GGA-PBEsol predicts that Hf2GeSiO8 (P2/m) (on the lattice of Hf2SnSiO8) has an electron effective mass of 0.38 m_e.

vdW-DF-cx predicts that Ir2Si (Fm-3m) has a lowest optical phonon at the zone centre (negative if imaginary) of 164.3 cm⁻¹.

LDA gives Ti4SnS10 (C2/m) (remark: doubtful: it includes the strain energy of another functional's geometry) a formation energy of -1.30 eV/atom.

Measurements on Mg2C3 (Pnnm) find a formation enthalpy of 80 kJ/mol (298 K). RPA@r²SCAN predicts that Mg2C3 (magnesium sesquicarbide) (Pnnm) has a formation energy of 0.04 eV/atom.

GW (G0W0 from PBE) gives ordered MgS0.5Se0.5 (P3m1) a theoretical band gap of 4.47 eV.

MN15 gives BSe (boron monoselenide) (Fmm2) a theoretical smallest direct gap of 5.625 eV.

PET-OMat-S (machine-learned potential) predicts that Ca2ScVO6 (P4/mmm) has a volume of 12.3 Å³/atom.

MACE-MPA-0 (machine-learned potential) gives Y8CoAg2 (C2/m) (+0.75% uniaxial strain along [001]) an energy relative to the unstrained cell of 0.235 meV/atom and a uniaxial stress, positive in tension of 0.369 GPa.

GGA-PBEsol predicts that Li14P2N6O3 (P-3) (+1.2% biaxial strain in the (0001) plane) (remark: doubtful) has a hole mass (harmonic mean over directions) of 2.473 m_e.

HSE06 gives perovskite YGaO3 (Pnma) a theoretical smallest direct gap of 5.764 eV.

GGA-PBEsol gives In5BP3Sb3 (P3m1) a formation energy of 0.05 eV/atom.

AM05 gives SrPdP6 (C2/m) a volume of 21.0 Å³/atom.

GGA-PBEsol gives Mg4Mo2N (I4/mmm) a density of states within about 0.2 eV of the Fermi level of 0.543 states/eV per atom.

HSE06 predicts that Cs2Li4WO6 (P-3m1) has a density of 5.511 g/cm³, a mean distance to the nearest neighbour of 2.136 Å, a lattice constant a of 5.948 Å, a lattice constant c of 5.639 Å and a mean distance from the W site to its 6 nearest neighbours of 1.922 Å.

GGA-PBEsol predicts that CoNiCuAl (P4mm) (on the lattice of RuNiCuAl) has a magnetic moment of 0.48 μB/atom.

B3LYP gives MoS3 (molybdenum trisulfide) (Pnma) (-1.2% biaxial strain in the (001) plane) a theoretical smallest direct gap of 2.244 eV.

mBJ predicts that Be2ZnCd2SSe4 (P1) (Cm order with 42% unlike pairs) has a theoretical band gap of 2.71 eV.

r²SCAN+D3(BJ) predicts that WZrS4 (Cmm2) has a theoretical band gap of 0.00 eV.

As measured, ScP (Fm-3m) has a volume of 18.74 Å³/atom (diffraction). sX-LDA predicts that rock-salt ScP (Fm-3m) has a volume of 18.3 Å³/atom.

HSE06 gives Mg2Pb2P3As (C2) a mean distance from the Pb site to its 4 nearest neighbours of 2.627 Å.

rev-vdW-DF2 predicts that Zr3SSe3Te2 (P3m1) (-2.4% biaxial strain in the (0001) plane) has a volume of 25.6 Å³/atom.

rVV10 gives C2H4P4 (Cc) a volume of 16.2 Å³/atom.

LDA predicts that Ga3Al2PSb4 (R3m) (-1.2% uniaxial strain along [11-20]) has a density of states within about 0.2 eV of the Fermi level of 0.033 states/eV per atom.

HSE06 gives ReSTe (F-43m) (+1.5% uniaxial strain along [110]) a theoretical smallest direct gap of 1.030 eV.